Q: What does r2SCAN+rVV10 give for La4Te2Cl3 (P-3m1)?
A: The theoretical band gap is 0.00 eV.

Task: estimate the r2SCAN result for Sc3Ni2Ga9 (Immm).
Answer: theoretical band gap 0.00 eV

Task: estimate the GW (G0W0 from r2SCAN) result for Y3SbO7 (Cmcm) (start: r²SCAN).
Answer: theoretical band gap 5.51 eV

Q: What does evGW0 give for In2GeSe (I-42d)?
A: The theoretical band gap is 0.44 eV.

Q: What does G0W0 with spin-orbit coupling give for Bi3AsS6 (P2_1/m)?
A: The theoretical band gap is 1.05 eV.

Task: estimate the r2SCAN result for Nd3CuGa3 (C2/m) (remark: 4f levels left out).
Answer: theoretical band gap 0.00 eV

Experiment gives Bi2TeSe2 (alloy, R-3m) a band gap of 0.25 eV (ARPES at 10-80 K).
Task: estimate the GW (G0W0 from r2SCAN) result for skippenite (Bi2TeSe2) (R-3m) (start: r²SCAN).
Answer: theoretical band gap 1.16 eV

Task: estimate the r2SCAN+U result for CaV3O7 (Pnma).
Answer: theoretical band gap 2.32 eV

Task: estimate the B3LYP result for Cd11In(CN2)12 (C2/m).
Answer: theoretical band gap 1.17 eV

In experiments on SrSnO3 (orthorhombic perovskite, Pnma), the band gap is 4.27 eV (indirect).
Q: What does DD-RSH-CAM with spin-orbit coupling give for SrSnO3 (R-3)?
A: The theoretical band gap is 6.08 eV.

Task: estimate the r2SCAN result for Ba7MgRu16O48 (P31m).
Answer: theoretical band gap 0.65 eV

Task: estimate the r2SCAN result for Ca24NiSc12O36 (Pmmm) (non-spin-polarized).
Answer: theoretical band gap 0.00 eV

Task: estimate the r2SCAN+rVV10 result for YBiTe3 (R3m).
Answer: theoretical band gap 1.25 eV

Task: estimate the r2SCAN+rVV10 result for MgIn2Se4 (Fd-3m).
Answer: theoretical band gap 1.51 eV

Q: What does r2SCAN give for V4GaC2 (Cmcm)?
A: The theoretical band gap is 0.00 eV.

Q: What does HSE06 give for PbTi2O6 (C2/m)?
A: The theoretical band gap is 2.27 eV.